DFT results

| crystal | space group | case | method | result | expt. |
|---|---|---|---|---|---|
| KLi2P | R3m | - | r2SCAN | theoretical smallest direct gap 0.787 eV | - |
| GaAl₂P₃ | I4̄m2 | +2.4% uniaxial strain along [001], other dimensions held | PBEsol | theoretical smallest direct gap 1.784 eV | - |
| MgCdZn₂S₄ | P4̄2m | - | DD-r²SCANH | theoretical smallest direct gap 3.813 eV | - |
| SrCd₂F₆ | P3̄1m | - | evGW0@r²SCAN | theoretical smallest direct gap 8.289 eV | - |
| BN | Fmm2 | -2% biaxial strain in the (010) plane | DD-PBE0 | theoretical smallest direct gap 6.801 eV | BN (hexagonal (layered), P63/mmc): smallest direct gap 6.42 eV (film, 300 K, photocurrent excitation spectroscopy) |
| Na₂MgSnBr₆ | R3 | - | r2SCAN | theoretical smallest direct gap 3.580 eV | - |
| Na₂CdSiSe₂Te₂ | C2 | - | HSE06 | theoretical smallest direct gap 2.292 eV | - |
| In3GaN4 | R-3m | - | TASK | theoretical smallest direct gap 1.303 eV | - |
| ZrPbO₄ | I4̄m2 | on the lattice of ZrSnO4 | PBEsol | theoretical smallest direct gap 2.562 eV | - |
| Al₃InP₂As₂ | Pmm2 | - | r²SCANh | theoretical smallest direct gap 2.142 eV | - |
| SnNb2O6 | C2/c | -3.6% uniaxial strain along [100] | HSE06 | theoretical smallest direct gap 2.580 eV | - |
| stannite Cu₂HgGeS₄ | I4̄2m | +0.5% biaxial strain in the (110) plane | HSE06 | theoretical smallest direct gap 1.182 eV; energy relative to the unstrained cell 0.411 meV/atom; mean in-plane stress, positive in tension 0.658 GPa | unstrained Cu2HgGeS4 (high-temperature orthorhombic, Pmn21): band gap 1.6 eV |
| HgCd₂Zn₃Te₆ | P3m1 | - | evGW@r²SCAN | theoretical smallest direct gap 1.379 eV | - |
| CaSc2TiO6 | R-3 | - | DSH | theoretical smallest direct gap 7.119 eV | - |
| Rb₃La₃S₃Te₂Se | Cm | on the lattice of K3La3S3Te2Se | BEEF-vdW | theoretical smallest direct gap 2.342 eV | - |
| NaHgSbTe4 | I-4 | - | evGW0@r²SCAN | theoretical smallest direct gap 1.850 eV | - |
| BaSrAgBi | F-43m | +4.5% biaxial strain in the (111) plane, other dimensions held | HSE06 | theoretical smallest direct gap 0.449 eV; energy relative to the unstrained cell 27.34 meV/atom; mean in-plane stress, positive in tension 2.465 GPa | - |
| Sr₂AuO₂Br | R3̄m | on the lattice of Sr2AgO2Br | SG4 | theoretical smallest direct gap 2.701 eV | - |
| CsY₂TlS₄ | P6̄m2 | on the lattice of CsY2TlSe4 | HSE06 | theoretical smallest direct gap 3.318 eV | - |
| KBaYWO₆ | F4̄3m | - | HSE06 | theoretical smallest direct gap 3.990 eV | - |
| ZrSnO₄ | Cmmm | at 2 GPa | HISS | theoretical smallest direct gap 5.097 eV | - |
| SnTeS₄ | P2/m | - | LDA | theoretical smallest direct gap 1.118 eV | - |
| Sr₃P₂ | P3̄m1 | - | AM05 | theoretical smallest direct gap 1.137 eV | - |
| SiSbH | P3m1 | - | DD-PBE0 | theoretical smallest direct gap 2.580 eV | - |